First-principles data

According to r2SCAN+rVV10, cubic CuSe in Fm-3m (remark: doubtful: it includes the strain energy of another functional's geometry) has an energy difference ΔE with respect to the P63/mmc phase of 36.19 meV atom⁻¹.
According to PBEsol, trigonal Hg2MgTe3 in P3m1 (remark: doubtful: the gap is so narrow that the bands may be inverted) has a CBM effective mass of 0.04 m₀.
According to PBE, AgAlTe2 in R-3m has a lattice parameter a of 4.090 Å, a lattice constant c of 20.76 Å, a theoretical density of 6.461 g/cm^3 and a mean nearest-neighbor separation of 2.889 Å.
At the MACE-MPA-0 (machine-learned potential) level, YGa4BN6 in P3m1 (remark: without LO-TO splitting) shows a highest optical phonon frequency at Γ of 998 cm-1.
According to WC, a freestanding sheet of Br3Cr (+1.5% biaxial strain in its plane) has a maximum site-projected spin moment of 3.257 μ_B.
According to r²SCAN, cubic BaO3W in Pm-3m has a formation energy of -2.6 eV atom⁻¹.
According to GFN1-xTB (tight binding), monoclinic ordered Sn0.0625Si0.25Ge0.6875 in Pm (+2% biaxial strain in the (010) plane, other dimensions held) has a calculated band gap Eg of 0.0 eV.
According to HSE03, orthorhombic NbO6Pb2Sc in Pmm2 has a calculated min. direct gap of 3.281 eV. In experiments on NbO6Pb2Sc (alloy, Pm-3m), the band gap is 3.2 eV (optical absorption edge).
At the PET-OMat-S (machine-learned potential) level, rhombohedral Au3Be3HgMn in R3 (+3% biaxial strain in the (0001) plane, other dimensions held) shows an E_strained − E_unstrained of 17.64 meV atom⁻¹ and an average in-plane normal stress (+ tensile, − compressive) of 5.838 GPa.
According to PBE, a sheet of TaS2 (+1% biaxial strain in its plane) (remark: without LO-TO splitting) has a highest optical phonon frequency at Γ of 359 cm-1.
According to CHGNet 0.3.0+D3(BJ) (machine-learned potential), antiperovskite Ca3OSn in Pm-3m (+2.25% uniaxial strain along [001]) has an E_strained − E_unstrained of 1.644 meV atom⁻¹ and a uniaxial stress (tension positive) of 1.335 GPa.
According to r2SCAN+D3(BJ), monoclinic ordered ZrSe1.5Te0.5 in Cm (+1% biaxial strain in the (100) plane) has an atomic volume of 28 Å³ per atom.
At the MACE-MPA-0 (machine-learned potential) level, InGaS2 in I222 shows a formation energy of -0.5 eV atom⁻¹.
At the GFN1-xTB (tight binding) level, cubic Ag3I4Na in P-43m (+1.5% biaxial strain in the (001) plane, other dimensions held) shows a CBM effective mass of 0.28 m₀.
At the HSE06@PBE level, rhombohedral LaRbS2 in R-3m (-2% biaxial strain in the (0001) plane) shows a calculated min. direct gap of 3.705 eV.
At the r²SCAN level, orthorhombic HfO6SiTa in Imm2 shows a theoretical density of 9.232 g/cm^3, a mean nearest-neighbor separation of 1.991 Å, a lattice parameter a of 3.583 Å, a unit cell dimension b of 4.881 Å, a lattice constant c of 9.945 Å and a mean bond length between the Si site and its 8 nearest neighbours of 2.046 Å.
At the PBEsol level, V2Se5 in P2/m (at 3 GPa) shows a density of states within about 0.2 eV of the Fermi energy of 0.644 states/eV per atom, a DOS spin polarization near EF of 12.08 %, a maximum site-projected spin moment of 0.728 μ_B and a relative enthalpy ΔH vs. the I4/mmm polymorph of -336.3 meV atom⁻¹.
At the PBE level, L12 FePd3 in Pm-3m shows a density of states within about 0.2 eV of the Fermi energy of 0.872 states/eV per atom, a ⟨vF⟩ of 3.019 10⁵ m/s, a DOS spin polarization near EF of -48.40 %, a VRH shear modulus G of 67.23 GPa, a Young's modulus (Voigt–Reuss–Hill average) of 178.1 GPa and an elastic stiffness coefficient c11 of 225.2 GPa. In experiments on it, the C11 is 206 GPa (L12 ordered (Cu3Au type), 80 K).
According to SevenNet-l3i5 (machine-learned potential), monoclinic Ni2PtRuSi4 in Pm has a VRH shear modulus G of 45.72 GPa, a Young's modulus (Voigt–Reuss–Hill average) of 126.0 GPa, a VRH Poisson's ratio of 0.378, an aggregate compressional wave velocity VP of 5.373 km s⁻¹, a vt (polycrystal) of 2.378 km s⁻¹ and a Debye temperature derived from elastic moduli of 335.6 K.
According to PBEsol, tetragonal CoFeLa2Si2 in P-4m2 (-2.25% biaxial strain in the (001) plane) has an E_strained − E_unstrained of 12.12 meV atom⁻¹ and an average in-plane normal stress (+ tensile, − compressive) of -4.413 GPa.
According to r2SCAN+rVV10, trigonal S7SeVW3 in P3m1 (+2% biaxial strain in the (0001) plane) has a net spin moment of 0.1 μ_B/atom.
According to PBEsol, a sheet of HfNBr (+3% biaxial strain in its plane) has a lowest zone-centre optic mode frequency (negative when imaginary) of 49.94 cm-1.
According to B3LYP, trigonal Hg3S2Se in P3m1 has a calculated band gap Eg of 0.0 eV.
According to r2SCAN+rVV10, trigonal Hf2O6Sn in P-3m1 has a CBM effective mass of 0.61 m₀.